First-principles data

| formula | symmetry | system | method | remark | result | lab value |
|---|---|---|---|---|---|---|
| PbCl₂ | - | freestanding sheet, +1.5% biaxial strain in its plane | DFT (PBE) | - | energy relative to the unstrained structure 1.702 meV/atom; average in-plane stress (tensile positive) 0.315 N/m | - |
| W3MoS8 | P-6m2 | - | DFT-LDA | - | cell volume per atom 16.9 Å³/atom | - |
| TaN | P63/mmc | - | DFT (PBE) | - | electronic DOS in a window of about ±0.2 eV centered on the Fermi energy 0.260 states/eV per atom; average vF 4.779 10⁵ m/s | - |
| Mo₆Co₇ mu phase | - | +1.6% biaxial strain in the (0001) plane, other dimensions held | DFT (PBEsol) | - | net spin moment 0.14 μB per atom | - |
| Mn₂AsPS₆ | - | freestanding sheet | r2SCAN+rVV10 | - | net spin moment 0.40 μB per atom | - |
| wurtzite AlSb | - | -1.5% biaxial strain in the (0001) plane | MACE-MPA-0+D3(BJ) (machine-learned potential) | - | cell volume per atom 28.4 Å³/atom | unstrained AlSb (F-43m): volume 28.86 Å³/atom (diffraction) |
| GaAl₂P₃ | P3m1 | on the lattice of GaAl2As3 | GLLB-SC | - | CBM effective mass 0.14 mₑ | - |
| VNBr | - | freestanding sheet | DFT (PBE) | - | maximum local spin moment 1.135 Bohr magnetons | - |
| ZrVMn | Imma | - | r2SCAN+rVV10 | doubtful: it includes the strain energy of another functional's geometry | formation energy -0.04 eV per atom | - |
| LaHfNO₂ | Pmma | - | DFT (PBEsol) | - | formation energy -2.86 eV per atom | - |
| Li₂CuF₄ | P2₁/c | - | DFT (PBE) | doubtful | hole effective mass (harmonic mean over directions) 5.422 mₑ | - |
| MoSi₃C₄ | P3m1 | - | GFN1-xTB (tight binding) | - | cell volume per atom 12.0 Å³/atom | - |